Experiment gives MgTe (F-43m) a band gap of 3.5 eV (quoted in the Experimental column of Table 1). Calculations on cubic MgTe (F4̄3m) with HSE yield a calculated Eg of 3.27 eV.
Calculations on ZnAl2HfN4 (P63mc) with r²SCAN yield a volumetric mass density of 6.53 g/cm^3 and a crystal binding energy relative to isolated atoms of 5.66 eV/atom.
Experimentally, RbBF4 (Pnma) has a formation enthalpy of -1880 kJ/mol (298.15 K, National Bureau of Standards critical evaluation of thermochemical measurements). Calculations on tetragonal RbBF₄ (I4̄) with HSE yield a ΔEf of -3.15 eV/atom.
As measured, HgI2 (P42/nmc) has a volume of 39.67 Å³/atom (200 K, diffraction). Calculations on tetragonal HgI₂ (P4₂/mnm) with r²SCAN+D4 yield an average volume per atom of 41.9 Å³/atom.